{"compound": "Sc3CoAl3Si2", "space_group": "P-62m", "method": "GGA-PBEsol", "volume [Å³/atom]": 16.1}
{"compound": "Pt2AgGa", "space_group": "P4/mmm", "method": "AM05", "volume [Å³/atom]": 15.1}
{"compound": "YAuSe2", "space_group": "R-3m", "method": "WC", "volume [Å³/atom]": 29.6}
{"compound": "RbBe2F5", "space_group": "C2", "method": "r2SCAN+D4", "volume [Å³/atom]": 13.8, "measured": "RbBe2F5 (P1): volume = 14.31 Å³/atom (diffraction)"}